Calculated properties

TiNb₂N₃ (titanium niobium nitride) (space group C2/m, #12), C2/m order
functional: PBE
lattice constant a: 5.344 Å
lattice constant b: 9.242 Å
lattice constant c: 5.351 Å
density: 7.336 g/cm³
mean distance to the nearest neighbour: 2.144 Å
β of the conventional cell: 109.2 °

Au1 Br1 Cu1 I1 (space group Pmm2, #25), at 1.5 GPa
functional: PBEsol
lattice constant a: 4.159 Å
lattice constant b: 4.211 Å
lattice constant c: 6.008 Å
density: 7.374 g/cm³
mean distance to the nearest neighbour: 2.519 Å
shortest distance from Cu to its first shell of neighbours: 2.436 Å

diniobium pentoxide (Nb₂O₅) (space group Cmmm, #65)
functional: PBEsol
lattice constant a: 3.826 Å
lattice constant b: 13.03 Å
lattice constant c: 3.852 Å
density: 4.598 g/cm³
mean distance to the nearest neighbour: 1.929 Å
shortest distance from Nb to another atom: 1.897 Å
experimental value: Nb2O5 (monoclinic): density 4.6 g/cm³

Ti-Ta-Ru compound TiTa₅Ru₆ (space group P2/m, #10), -2% biaxial strain in the (010) plane
functional: r²SCAN
lattice constant a: 5.301 Å
lattice constant b: 4.452 Å
lattice constant c: 7.792 Å
density: 14.15 g/cm³
mean distance to the nearest neighbour: 2.600 Å
shortest distance from Ru to its first shell of neighbours: 2.531 Å

Gd₂Re₃Al₂B₄ (gadolinium rhenium aluminum boride) (space group C2/c, #15)
functional: PBE+U
lattice constant a: 7.171 Å
lattice constant b: 11.28 Å
lattice constant c: 7.800 Å
β of the conventional cell: 92.40 °

KMnPdF5 (space group Imma)
functional: PBE+U
lattice constant a: 6.384 Å
lattice constant b: 7.609 Å
lattice constant c: 10.84 Å

Ba2 F1 N1 (space group P3̄m1, #164), +1.5% biaxial strain in the (0001) plane
functional: PBE
lattice constant a: 3.975 Å
lattice constant c: 6.919 Å
density: 5.396 g/cm³
mean distance to the nearest neighbour: 2.820 Å
shortest distance from F to its first shell of neighbours: 2.994 Å
longest distance from F to its first shell of neighbours: 2.994 Å

Al3 As2 Ga1 Sb2 (space group Fmm2, #42)
functional: PBE
lattice constant a: 8.454 Å
lattice constant b: 8.464 Å
lattice constant c: 11.98 Å
density: 4.215 g/cm³
mean distance to the nearest neighbour: 2.558 Å
shortest distance from As to its first shell of neighbours: 2.524 Å

GdZnPO (space group R-3m)
functional: PBEsol
lattice constant a: 3.881 Å
lattice constant c: 30.18 Å
density: 6.824 g/cm³
mean distance to the nearest neighbour: 2.320 Å
shortest distance from P to its first shell of neighbours: 2.363 Å
longest distance from P to its first shell of neighbours: 2.520 Å
experimental value: a = 3.918, c = 30.531 Å (single crystal, 300 K, single-crystal X-ray diffraction)

antifluorite magnesium methanide
functional: PBEsol
lattice constant a: 5.424 Å
density: 2.523 g/cm³
mean distance to the nearest neighbour: 2.349 Å
shortest distance from C to its first shell of neighbours: 2.349 Å
longest distance from C to its first shell of neighbours: 2.349 Å
experimental value: density 2.503 g/cm³ (cubic)

Ga2 S1 Se1 (space group P6₃mc, #186)
functional: PBE+D3(BJ)
lattice constant a: 3.680 Å
lattice constant c: 15.68 Å
density: 4.524 g/cm³
mean distance to the nearest neighbour: 2.408 Å
shortest distance from Ga to its first shell of neighbours: 2.370 Å
longest distance from Ga to its first shell of neighbours: 2.449 Å

bismuth cobaltate (BiCoO₃) (space group R3c, #161), -2% biaxial strain in the (0001) plane
functional: PBEsol
lattice constant a: 5.298 Å
lattice constant c: 13.16 Å
density: 9.838 g/cm³
mean distance to the nearest neighbour: 1.985 Å
shortest distance from Co to its first shell of neighbours: 1.896 Å
longest distance from Co to its first shell of neighbours: 1.943 Å

iron monosulfide (FeS) (space group P6₃/mmc, #194), at 2 GPa
functional: PBEsol
remark: doubtful
lattice constant a: 3.276 Å
lattice constant c: 5.007 Å
density: 6.275 g/cm³
mean distance to the nearest neighbour: 2.268 Å
mean distance from the Fe site to its 8 nearest neighbours: 2.327 Å
experimental value: FeS (troilite, P-62c) at ambient pressure: density 4.83 g/cm³

FeCoNi2 (space group Pmmm), -2% biaxial strain in the (001) plane
functional: PBEsol
lattice constant a: 2.392 Å
lattice constant b: 3.479 Å
lattice constant c: 4.953 Å
density: 9.356 g/cm³
mean distance to the nearest neighbour: 2.392 Å
shortest distance from Ni to its first shell of neighbours: 2.392 Å

As2S3, sheet
functional: PBEsol
lattice constant a: 4.120 Å
lattice constant b: 11.39 Å
mean distance to the nearest neighbour: 2.269 Å
height between the outermost atoms: 2.683 Å
shortest distance from S to its first shell of neighbours: 2.259 Å
longest distance from S to its first shell of neighbours: 2.310 Å

Ge1 P2 Pb1 (space group R3m, #160), at 3 GPa
functional: rev-vdW-DF2
lattice constant a: 3.747 Å
lattice constant c: 24.91 Å
density: 5.622 g/cm³
mean distance to the nearest neighbour: 2.401 Å
shortest distance from Ge to its first shell of neighbours: 2.285 Å
longest distance from Ge to its first shell of neighbours: 2.392 Å

nickel diarsenide (NiAs₂) (space group C2/c, #15)
functional: LDA
lattice constant a: 6.540 Å
lattice constant b: 5.882 Å
lattice constant c: 5.892 Å
density: 6.920 g/cm³
mean distance to the nearest neighbour: 2.266 Å
β of the conventional cell: 118.0 °
experimental value: NiAs2 (rammelsbergite, Pnnm): density 7.1 g/cm³ (specific gravity of natural mineral, ±0.1)

zirconium titanate (ZrTiO₄) (space group P2₁/m, #11), at 2.5 GPa
functional: PBE
lattice constant a: 5.311 Å
lattice constant b: 3.408 Å
lattice constant c: 7.425 Å
density: 5.157 g/cm³
mean distance to the nearest neighbour: 1.982 Å
shortest distance from O to its first shell of neighbours: 1.944 Å
experimental value: ZrTiO4 (orthorhombic, Pbcn) at ambient pressure: density 5.15 g/cm³ (theoretical density from unit cell)

In₂MnFeO₆ (indium manganese iron oxide) (space group P6̄m2, #187)
functional: PBEsol
lattice constant a: 3.350 Å
lattice constant c: 12.03 Å
density: 6.201 g/cm³
mean distance to the nearest neighbour: 1.992 Å
shortest distance from Mn to its first shell of neighbours: 1.897 Å
longest distance from Mn to its first shell of neighbours: 1.934 Å

WMoN₂ (tungsten molybdenum nitride) (space group P3̄m1, #164), +1% biaxial strain in the (0001) plane
functional: PBEsol
lattice constant a: 2.860 Å
lattice constant c: 5.660 Å
density: 12.75 g/cm³
mean distance to the nearest neighbour: 2.172 Å
shortest distance from Mo to its first shell of neighbours: 2.180 Å
longest distance from Mo to its first shell of neighbours: 2.180 Å

CdZnV₂O₇ (cadmium zinc vanadium oxide) (space group C2, #5), +2.25% biaxial strain in the (001) plane
functional: LDA
lattice constant a: 6.721 Å
lattice constant b: 8.814 Å
lattice constant c: 4.824 Å
density: 4.683 g/cm³
mean distance to the nearest neighbour: 1.775 Å
shortest distance from Zn to its first shell of neighbours: 2.050 Å

Ta2O5 (space group Cm), +3% uniaxial strain along [001]
functional: PBE
lattice constant a: 12.77 Å
lattice constant b: 7.046 Å
lattice constant c: 7.425 Å
density: 7.838 g/cm³
mean distance to the nearest neighbour: 1.953 Å
shortest distance from Ta to its first shell of neighbours: 1.868 Å
experimental value: unstrained Ta2O5 (phase not stated): density 8.2 g/cm³ (given as specific gravity)

barium metatitanate (BaTiO₃) (space group Amm2, #38), at 10 GPa
functional: PBEsol
lattice constant a: 3.907 Å
lattice constant b: 5.524 Å
lattice constant c: 5.524 Å
density: 6.496 g/cm³
mean distance to the nearest neighbour: 2.110 Å
longest distance from Ba to its first shell of neighbours: 2.767 Å
experimental value: BaTiO3 (Amm2): a = 3.981, b = 5.671, c = 5.69 Å (diffraction, on the paper's own axes); BaTiO3 (P4mm) at ambient pressure: density 6.01 g/cm³ (ceramic, sintered, made by direct writing, near full density)

Sr₂InTaO₆ (strontium indium tantalum oxide) (space group C2/m, #12), +1% biaxial strain in the (100) plane
functional: PBE
lattice constant a: 10.00 Å
lattice constant b: 5.862 Å
lattice constant c: 5.890 Å
density: 6.723 g/cm³
mean distance to the nearest neighbour: 2.129 Å
shortest distance from Sr to its first shell of neighbours: 2.534 Å

matlockite-type SrFBr (space group P4/nmm)
functional: PBEsol
lattice constant a: 4.185 Å
lattice constant c: 7.288 Å
density: 4.854 g/cm³
mean distance to the nearest neighbour: 2.730 Å
experimental value: a = 4.218, c = 7.337 Å (PbFCl type)

Ge1 Ni4 Si3 (space group R3, #146)
functional: PBEsol
lattice constant a: 6.363 Å
lattice constant c: 7.899 Å
density: 7.044 g/cm³
mean distance to the nearest neighbour: 2.361 Å
shortest distance from Ni to its first shell of neighbours: 2.342 Å
longest distance from Ni to its first shell of neighbours: 2.844 Å

Rb2Pd3CrO6 (space group R-3m)
functional: PBE+U
lattice constant a: 6.087 Å
lattice constant c: 19.83 Å

Er-Ti-Fe compound ErTiFe₁₁ (space group Imm2, #44)
functional: PBE
lattice constant a: 4.713 Å
lattice constant b: 8.384 Å
lattice constant c: 8.489 Å

H2 Mg1 O5 S1 (space group C2/c, #15)
functional: PBEsol
lattice constant a: 6.680 Å
lattice constant b: 7.897 Å
lattice constant c: 7.532 Å
density: 2.570 g/cm³
mean distance to the nearest neighbour: 1.385 Å
β of the conventional cell: 115.8 °
experimental value: a = 6.915, b = 7.628, c = 7.643 Å (monoclinic kieserite type (alpha), single crystal, 293 K, C2/c setting, single-crystal XRD, on the paper's own axes), density 2.57 g/cm³ (monoclinic, 298 K)

AlB3N4 (space group Pmm2), at 1.5 GPa
functional: rev-vdW-DF2
lattice constant a: 2.625 Å
lattice constant b: 6.049 Å
lattice constant c: 9.375 Å
density: 2.576 g/cm³
mean distance to the nearest neighbour: 1.479 Å
shortest distance from B to its first shell of neighbours: 1.417 Å

GaAl₃N₄ (gallium aluminum nitride) (space group P4̄3m, #215), at 8 GPa
functional: PBEsol
lattice constant a: 4.355 Å
density: 4.157 g/cm³
mean distance to the nearest neighbour: 1.879 Å
shortest distance from Ga to its first shell of neighbours: 1.926 Å
longest distance from Ga to its first shell of neighbours: 1.926 Å
change in volume: -3.671 %

C3 Ge1 Si4 (space group Cm, #8)
functional: PBE
lattice constant a: 12.42 Å
lattice constant b: 3.222 Å
lattice constant c: 5.821 Å
density: 3.550 g/cm³
mean distance to the nearest neighbour: 1.972 Å
β of the conventional cell: 117.5 °